Q: What does rVV10 give for C10H10Cl2CdN6O2 [P-1, no. 2]?
A: The volume is 10.7 Å^3/atom.

Task: estimate the HSE06 hybrid DFT result for Na3Ag3Bi2 [R-3m, no. 166].
Answer: volume 27.3 Å^3/atom

Q: What does rVV10 give for C10H10Br6IN2P [C2/m, no. 12] (P = 2 GPa)?
A: The volume is 14.3 Å^3/atom.

Q: What does GGA-PBEsol give for PtZn8 [I4/mmm, no. 139]?
A: The volume is 13.8 Å^3/atom.

Task: estimate the DFT-LDA result for CsBe4As3 [P4/mmm].
Answer: volume 17.7 Å^3/atom

Q: What does GGA-PBEsol give for MgAg2SnTe4 [C2, no. 5]?
A: The volume is 32.6 Å^3/atom.

Task: estimate the r2SCAN meta-GGA result for Mg4La4CdAg3In4 [P-43m, no. 215].
Answer: volume 25.2 Å^3/atom

Q: What does GGA-PBEsol give for MgSrO4 [C2/m, no. 12] (P = 12 GPa)?
A: The volume is 10.7 Å^3/atom.

Task: estimate the GGA-PBEsol result for Pb3CdSe2Te2 [R-3m] (-0.75% biaxial strain in the (11-20) plane).
Answer: volume 28.9 Å^3/atom

Q: What does GFN1-xTB (tight binding) give for hexagonal close-packed Ru (ε_[11-20] = -0.75%, uniaxial)?
A: The volume is 14.0 Å^3/atom.
When unstrained Ru (P63/mmc) is measured, the volume is 13.57 Å³/atom (diffraction).

Q: What does r2SCAN meta-GGA give for CrMoN2 [P-3m1, no. 164]?
A: The volume is 9.1 Å^3/atom.

Task: estimate the r2SCAN meta-GGA result for YZnSn2 [P4/nmm, no. 129] (ε_[100] = +1.2%, uniaxial).
Answer: volume 23.4 Å^3/atom

Task: estimate the GGA-PBEsol result for Mn2CoInN [P4/mmm, no. 123] (+1% biaxial strain parallel to (001)).
Answer: volume 11.3 Å^3/atom

Task: estimate the r2SCAN meta-GGA result for BaBi2Sc2S7 [R32].
Answer: volume 36.4 Å^3/atom

Q: What does bond-order (force field) give for CdZnTe2 [R3m, no. 160] (-1% biaxial strain parallel to (0001))?
A: The volume is 30.3 Å^3/atom.

Task: estimate the PET-OMat-S (machine-learned potential) result for SrNiRuGe2 [I-4m2] (-1.6% biaxial strain in the (100) plane).
Answer: volume 18.5 Å^3/atom